Ca2TiSnO6 (P4/mmm) / GGA-PBEsol / volume: 12.2 Å³ per atom
hafnium silicate (Cmmm) / GGA-PBE / volume: 10.3 Å³ per atom; vs experiment: HfSiO4 (I41/amd): volume = 10.73 Å³/atom (diffraction)
InGa5Sb6 (Cm) / PET-MAD-S 1.6 (machine-learned potential) / volume: 29.9 Å³ per atom
WMnB8 (P2/m) / GGA-PBEsol / volume: 7.9 Å³ per atom
Ge2In2Te5 (P-3m1) / rev-vdW-DF2 / volume: 29.5 Å³ per atom
ordered W0.5Mo0.5O3 (Imma), 2 GPa / optB88-vdW / volume: 14.0 Å³ per atom
ordered ReS1.5Te0.5 (P3m1) / PBE+D3(BJ) / volume: 18.6 Å³ per atom
ScIn2GaO6 (R3) / GGA-PBE / volume: 12.1 Å³ per atom
ordered ZnS0.2Se0.4Te0.4 (R3m), uniaxially strained by +2.4% along [11-20] / GGA-PBE / volume: 25.5 Å³ per atom
Cd4SSeTe2 (Pm) / MACE-MPA-0 (machine-learned potential) / volume: 32.4 Å³ per atom
Ga2AlAs3 (P3m1), (10-10) biaxial strain, ε = -2.4% / LDA / volume: 21.5 Å³ per atom
MgZn2O3 (Imm2), uniaxially strained by +2% along [010] / PET-MAD-S 1.6 (machine-learned potential) / volume: 11.9 Å³ per atom
GaAlP2 (P3m1) / MACE-MPA-0 (machine-learned potential) / volume: 20.9 Å³ per atom
YNi2Si2 (I4/mmm), uniaxially strained by -2% along [001] / PET-OMat-S (machine-learned potential) / volume: 14.8 Å³ per atom; vs experiment: unstrained YNi2Si2 (I4/mmm): volume = 14.97 Å³/atom (diffraction)
CdHgZnS3 (P3m1), +2% biaxial strain in the (0001) plane / PET-MAD-S 1.6 (machine-learned potential) / volume: 24.2 Å³ per atom
RuWO5 (Amm2) / GGA-PBEsol / volume: 12.8 Å³ per atom
KInOSe (Pmm2), uniaxially strained by +1.2% along [100] / MACE-MPA-0 (machine-learned potential) / volume: 26.5 Å³ per atom
S (P3221) / PBE+D3(BJ) / volume: 23.8 Å³ per atom; vs experiment: S (Fddd): volume = 25.52 Å³/atom (diffraction)
CdMg5Te6 (C2) / PET-MAD-S 1.6 (machine-learned potential) / volume: 27.2 Å³ per atom
NbRuCuAl (Pmmm), (001) biaxial strain, ε = +0.8% / GGA-PBEsol / volume: 14.4 Å³ per atom
RbCuTiN2 (P-4m2), uniaxially strained by +3% along [100] / r²SCAN / volume: 17.0 Å³ per atom
Sc2SeTe2 (R-3m) / LDA / volume: 25.3 Å³ per atom
Co4HfTiSi4 (Cmmm) / GGA-PBE / volume: 13.1 Å³ per atom
BiRuO3 (R3c), +2% biaxial strain in the (11-20) plane / MACE-MPA-0 (machine-learned potential) / volume: 13.0 Å³ per atom
Fe5Ni3Pt2 (R-3m) / PET-OMat-S (machine-learned potential) / volume: 12.7 Å³ per atom
quartz (silica) (P3_221) / MACE-MPA-0 (machine-learned potential) / volume: 13.4 Å³ per atom; vs experiment: volume = 12.55 Å³/atom (diffraction)
AlB2-type TiB2 (P6/mmm) / r²SCAN / volume: 8.5 Å³ per atom; vs experiment: volume = 8.59 Å³/atom (diffraction)
NiCu2O4 (I4_1/a) / PET-MAD-S 1.6 (machine-learned potential) / volume: 9.6 Å³ per atom
In2BP2Sb (I4mm) / LDA / volume: 22.8 Å³ per atom
AgH2AlCO5 (Imma) / MACE-MPA-0 (machine-learned potential) / volume: 10.7 Å³ per atom
orthorhombic dimolybdenum carbide, (001) biaxial strain, ε = -1% / MACE-MPA-0 (machine-learned potential) / volume: 12.3 Å³ per atom
ZrSnS4 (Cmmm) / PET-OMat-S (machine-learned potential) / volume: 23.7 Å³ per atom